Computed values

According to GGA-PBEsol, Na2HfSeO6 (space group R-3) has a compression modulus of 154 GPa.

At the r²SCAN level, LaN2 (space group I4/mmm) shows a basal-plane ρλ of 12.55 10⁻¹⁶ Ω m² and a product of resistivity and electron mean free path along the c direction of 5.953 10⁻¹⁶ Ω m².

When unstrained H4NF (P63mc) is measured, the highest zone-centre phonon is 2876 cm⁻¹ (powder, Raman spectroscopy). According to DFT-LDA, H4NF (space group P-43m) (+4.5% shear strain between [110] and [001]) (remark: without LO-TO splitting) has a highest Γ-point phonon frequency of 3013 cm^-1.

According to GGA-PBEsol, Ta (space group Im-3m) (ε_biax = -0.5% in the (111) plane) has a basal-plane ρλ of 4.118 10⁻¹⁶ Ω m², a product of resistivity and electron mean free path along the c direction of 4.084 10⁻¹⁶ Ω m², an E_strained − E_unstrained of 0.726 meV/atom and a mean in-plane stress (negative in compression) of -1.428 GPa.

At the r2SCAN+SOC level, Cd4N2BrI (space group R-3m) shows a volume of 19.7 Å³/atom.

At the optB88-vdW level, Ta3N (space group P-6m2) shows a heat of formation of -0.57 eV/atom.

According to GGA-PBEsol, Ba4AsBr5 (space group Immm) has an electron band mass of 0.47 m_e.

At the HSE level, PbHgS2 (space group Pmc21) shows a heat of formation of -0.33 eV/atom.

At the r²SCAN level, FrLaO2 (space group P63/mmc) (using the FrYO2 cell parameters) (remark: without LO-TO splitting) shows a highest Γ-point phonon frequency of 492 cm^-1.

At the N12 level, PdAgZn2 (space group Fm-3m) shows a min. optical phonon freq. at Γ (imag. as negative) of 119.3 cm^-1.

At the WC level, Ti2SiGe (space group Pm) shows an electronic density of states near the Fermi level (within about 0.4 eV) of 0.497 states/eV per atom.

According to r2SCAN+SOC, NbPd6Sb (space group P4/mmm) has an electronic density of states near the Fermi level (within about 0.2 eV) of 0.554 states/eV per atom.

According to vdW-DF-cx, Tl2Pb2S3 (space group C2/m) (ε_biax = +2% in the (001) plane) has an E_strained − E_unstrained of 4.325 meV/atom and a mean in-plane stress (negative in compression) of 1.230 GPa.

At the GGA-PBEsol level, Ta2W3N5 (space group P-6m2) shows a min. optical phonon freq. at Γ (imag. as negative) of 66.78 cm^-1, a phonon-limited basal-plane resistivity at 300 K of 35.61 uOhm cm, a phonon-limited electrical resistivity ρ_c at 300 K of 43.28 uOhm cm, a dimensionless electron–phonon coupling λ_el-ph of 1.139 and an electronic MFP λ_e (T = 300 K) of 2.735 nm.

At the HSE level, TiAl3-type Pd3In (space group I4/mmm) (external pressure of 5 GPa) shows a volume of 15.6 Å³/atom.

At the PBEsol+SOC level, Ni2PtFe (space group P4/mmm) shows an electronic density of states near the Fermi level (within about 0.4 eV) of 0.981 states/eV per atom, a maximum site-projected spin moment of 2.996 μB and a largest magnitude of the atomic orbital moment μ_L of 0.079 μB.

In the lab, CuInSe2 (I-42d) shows a density of 5.65 g/cm³ (298 K) and a = 5.785, c = 11.56 Å (chalcopyrite, 298 K). At the r²SCAN level, chalcopyrite CuInSe2 (space group I-42d) shows a mass density of 5.679 g/cm³, a mean NN distance of 2.473 Å, a lattice parameter a of 5.805 Å, a unit cell dimension c of 11.67 Å and a mean separation ⟨d⟩ between indium and its 4 closest neighbors of 2.621 Å.

According to MACE-MPA-0+D3(BJ) (machine-learned potential), Ba2C3 (space group Pnnm) (remark: doubtful: it relaxed to a cell whose proportions differ from the given one's by over 8%) has a heat of formation of -0.03 eV/atom.

According to DFT-LDA, Sc3Al2N5 (space group Immm) has a hole effective mass (harmonic mean over directions) of 0.418 m_e.

According to GGA-PBEsol, CdGa2O4 (space group P-42m) (+1.2% biaxial strain in the (001) plane) has a volume of 14.2 Å³/atom.

At the DFT-LDA level, ScAlN2 (space group Pmmm) shows a volume of 9.5 Å³/atom.

According to RPA@r2SCAN, Pd2InAl (space group Fm-3m) has a heat of formation of -0.70 eV/atom.

As measured, unstrained CdGeP2 (chalcopyrite, I-42d) has a = 5.741, c = 10.775 Å (298 K) and a density of 4.48 g/cm³. At the HSE level, chalcopyrite CdGeP2 (space group I-42d) (-1.5% uniaxial strain along [001]) shows a lattice parameter a of 5.793 Å, a unit cell dimension c of 10.68 Å, a mass density of 4.580 g/cm³, a mean NN distance of 2.391 Å, a shortest Cd nearest-neighbour distance of 2.567 Å and a distance from Cd to its farthest first-shell neighbor of 2.567 Å.

At the HSE level, CaRhNiSi2 (space group I-4m2) (remark: without LO-TO splitting) shows a highest Γ-point phonon frequency of 382 cm^-1.